Calculated properties

## Ca3Ga [P4/mmm]
r2SCAN results
elastic modulus C13: 18.53 GPa
elastic modulus C33: 34.36 GPa
elastic modulus C44: 21.52 GPa
ν (Hill average): 0.219
vL (polycrystal): 4.510 km/s
transverse acoustic velocity vT in polycrystalline form: 2.706 km/s

## Cs₂TeCl₄Br₂ [#139]
PBEsol results
elastic modulus C13: 8.05 GPa
elastic modulus C33: 16.69 GPa
elastic modulus C44: 7.40 GPa
ν (Hill average): 0.264
vL (polycrystal): 2.235 km/s
transverse acoustic velocity vT in polycrystalline form: 1.266 km/s

## ZnSe [#160]
r2SCAN results
elastic modulus C13: 36.98 GPa
elastic modulus C33: 124.7 GPa
elastic modulus C44: 25.15 GPa
ν (Hill average): 0.302
vL (polycrystal): 4.457 km/s
transverse acoustic velocity vT in polycrystalline form: 2.374 km/s
measured: ZnSe (F-43m): Poisson's ratio 0.306 (polycrystal, ultrasonic pulse-echo overlap), longitudinal speed of sound 4.37 km/s, transverse speed of sound 2.46 km/s

## HfGaS₂ [#166]
PBEsol results
elastic modulus C13: 6.34 GPa
elastic modulus C33: 101.0 GPa
elastic modulus C44: 2.32 GPa
ν (Hill average): 0.333

## MgCo₂In [#123]
PBEsol results
elastic modulus C13: 104.0 GPa
elastic modulus C33: 197.6 GPa
elastic modulus C44: 103.3 GPa
ν (Hill average): 0.261
vL (polycrystal): 5.530 km/s
transverse acoustic velocity vT in polycrystalline form: 3.145 km/s

## CaCr2In4 [I4/mmm]
PBEsol results
remark: not the ground state
elastic modulus C13: 25.90 GPa
elastic modulus C33: 121.8 GPa
elastic modulus C44: 22.53 GPa
largest local spin magnetic moment μ_spin: 3.397 μ_B
ν (Hill average): 0.280
vL (polycrystal): 3.817 km/s

## KGaSiS4 [I-4]
r2SCAN results
elastic modulus C13: 17.87 GPa
elastic modulus C33: 36.67 GPa
elastic modulus C44: 13.94 GPa
ν (Hill average): 0.260
vL (polycrystal): 4.463 km/s
transverse acoustic velocity vT in polycrystalline form: 2.543 km/s

## Ca4P2BrI [R-3m]
PBEsol results
elastic modulus C13: 20.92 GPa
elastic modulus C33: 56.92 GPa
elastic modulus C44: 20.89 GPa
ν (Hill average): 0.242
vL (polycrystal): 4.593 km/s
transverse acoustic velocity vT in polycrystalline form: 2.680 km/s

## Ag₂InBiI₆ [#146]
PBEsol results
elastic modulus C13: 10.44 GPa
elastic modulus C33: 10.35 GPa
elastic modulus C44: 4.92 GPa
ν (Hill average): 0.343
vL (polycrystal): 1.834 km/s
transverse acoustic velocity vT in polycrystalline form: 0.897 km/s

## Hf2GaC [R3m]
HSE06 results
elastic modulus C13: 62.67 GPa
elastic modulus C33: 278.9 GPa
elastic modulus C44: 92.36 GPa
ν (Hill average): 0.201
vL (polycrystal): 5.093 km/s
transverse acoustic velocity vT in polycrystalline form: 3.115 km/s

## InAl₄P₂As₃ [#119]
HSE06 results
elastic modulus C13: 57.84 GPa
elastic modulus C33: 115.4 GPa
elastic modulus C44: 54.47 GPa
ν (Hill average): 0.267
Vickers hardness predicted by an empirical model: 6.476 GPa
vL (polycrystal): 6.040 km/s

## GeHfO3 [R3m]
r2SCAN results
elastic modulus C13: 86.90 GPa
elastic modulus C33: 136.4 GPa
elastic modulus C44: 45.18 GPa
ν (Hill average): 0.328
vL (polycrystal): 5.339 km/s
transverse acoustic velocity vT in polycrystalline form: 2.703 km/s

## TiRu₂Ni [#123]
PBEsol results
elastic modulus C13: 216.9 GPa
elastic modulus C33: 314.4 GPa
elastic modulus C44: 165.0 GPa
ν (Hill average): 0.305
vL (polycrystal): 6.409 km/s
transverse acoustic velocity vT in polycrystalline form: 3.393 km/s

## alpha-CW2 [P-3m1]
r2SCAN results
elastic modulus C13: 260.4 GPa
elastic modulus C33: 559.9 GPa
elastic modulus C44: 172.9 GPa
ν (Hill average): 0.285
vL (polycrystal): 5.737 km/s
transverse acoustic velocity vT in polycrystalline form: 3.147 km/s
measured: CW2 (P-31m): Poisson's ratio 0.286 (polycrystal)

## NaRuS2 [P-3m1]
PBEsol results
elastic modulus C13: 39.26 GPa
elastic modulus C33: 101.2 GPa
elastic modulus C44: 29.07 GPa
ν (Hill average): 0.315
vL (polycrystal): 5.055 km/s
transverse acoustic velocity vT in polycrystalline form: 2.627 km/s

## MgScAg₂ [#123], fixed MgYAg₂ cell
r2SCAN results
elastic modulus C13: 34.72 GPa
elastic modulus C33: 64.85 GPa
elastic modulus C44: 30.91 GPa
ν (Hill average): 0.271
vL (polycrystal): 3.660 km/s
transverse acoustic velocity vT in polycrystalline form: 2.053 km/s

## Ta₂In [#139]
HSE06 results
elastic modulus C13: 100.0 GPa
elastic modulus C33: 219.0 GPa
elastic modulus C44: 119.3 GPa
ν (Hill average): 0.267

## TiNi2Zn [P4/mmm]
rVV10 results
elastic modulus C13: 122.4 GPa
elastic modulus C33: 176.6 GPa
elastic modulus C44: 66.47 GPa
ν (Hill average): 0.355
vL (polycrystal): 5.309 km/s
transverse acoustic velocity vT in polycrystalline form: 2.517 km/s

## HfCdGa₂ [#123], fixed HfZnGa₂ cell
r2SCAN results
elastic modulus C13: 110.4 GPa
elastic modulus C33: 270.5 GPa
elastic modulus C44: 73.65 GPa
ν (Hill average): 0.296
vL (polycrystal): 4.963 km/s
transverse acoustic velocity vT in polycrystalline form: 2.670 km/s

## PtAuBi₂ [#164]
LDA results
elastic modulus C13: 79.99 GPa
elastic modulus C33: 173.0 GPa
elastic modulus C44: 29.85 GPa
ν (Hill average): 0.395
vL (polycrystal): 3.126 km/s
transverse acoustic velocity vT in polycrystalline form: 1.304 km/s

## Nb₂Pb [#139]
PBEsol results
elastic modulus C13: 103.4 GPa
elastic modulus C33: 240.9 GPa
elastic modulus C44: 85.08 GPa
ν (Hill average): 0.281
vL (polycrystal): 4.788 km/s
transverse acoustic velocity vT in polycrystalline form: 2.641 km/s

## RbAg2TlSe2 [P-3m1]
r2SCAN results
elastic modulus C13: 19.56 GPa
elastic modulus C33: 35.77 GPa
elastic modulus C44: 14.79 GPa
ν (Hill average): 0.297
vL (polycrystal): 2.925 km/s
transverse acoustic velocity vT in polycrystalline form: 1.571 km/s

## Y₂S₂Se [#166]
rev-vdW-DF2 results
elastic modulus C13: 13.08 GPa
elastic modulus C33: 36.00 GPa
elastic modulus C44: 6.85 GPa
ν (Hill average): 0.286

## MgScTa [#107]
PBEsol results
elastic modulus C13: 42.88 GPa
elastic modulus C33: 129.3 GPa
elastic modulus C44: 47.08 GPa
ν (Hill average): 0.317
vL (polycrystal): 4.207 km/s
transverse acoustic velocity vT in polycrystalline form: 2.179 km/s